Calculated properties

r²SCAN-L gives monoclinic K3Ta2AsSe11 [Cc, monoclinic] a cell length a of 15.074 Å, a lattice constant b of 13.131 Å, a unit cell dimension c of 10.025 Å and an interaxial angle β of 100.34 degrees.

revTPSS predicts that cubic Ce3Pd3Bi4 [I-43d, cubic] has a magnetization M of 0.00 μB per atom.

Experiment gives HoPO4 (I41/amd) a = 6.877, c = 6.018 Å (diffraction). vdW-DF3-opt2 predicts that tetragonal holmium(III) phosphate [I4_1/amd, tetragonal] has a cell length a of 6.866 Å and a unit cell dimension c of 6.018 Å.

B3LYP gives alpha-zinc molybdenum oxide an ε_inf of 3.21.

optB86b-vdW predicts that hexagonal erbium disilicide [P6/mmm, hexagonal] has a formation energy of -0.51 eV atom⁻¹.

Experimentally, CeSn3 (Pm-3m) has a = 4.71 Å (L1_2). HSE06+D3 predicts that cubic CeSn3 [Pm-3m, cubic] has a cell length a of 4.648 Å.

Experimentally, Bi2WO6 (Pca21) has a formation enthalpy of -1441 kJ/mol (oxide-melt solution calorimetry). RPBE predicts that orthorhombic bismuth tungsten oxide [Pca2_1, orthorhombic] has a formation energy of -1.56 eV atom⁻¹.

B3LYP gives orthorhombic hexacarbonylchromium(0) [Pnma, orthorhombic] (remark: it relaxed far from the starting structure) a calculated band gap Eg of 5.34 eV.